1. Ga1 In1 O1 Y4 (Cmcm): r2SCAN ε_2^inter(0.5 eV) 27, ε_2^inter(0.75 eV) 28, ε_2^inter(1 eV) 36, ε_2^inter(1.25 eV) 33, ε_2^inter(1.5 eV) 26, ε_2^inter(2 eV) 14
2. gamma-orthorhombic boron: r2SCAN shifted to the HSE06 gap refractive index extrapolated to infinite wavelength 3.22, ε_inf 10.4, index of refraction at 589 nm 3.65, Δn (long-wavelength limit) 0.753, Δn at 589 nm 1.330, direct absorption edge (α = 1 μm⁻¹) 2.39 eV; vs measured: B (R-3m): electronic permittivity = 6.5 (Kramers-Kronig analysis of EELS loss function); B (phase not stated): refractive index = 3.4
3. Au2 Ca1 Sn1 (Fm-3m): r2SCAN nearest-neighbour Au–Sn distance 3.04 Å, nearest-neighbour Ca–Au distance 3.04 Å
4. Mg1 Nb3 S6 (P6322): r2SCAN ΔE_f -1.42 eV atom⁻¹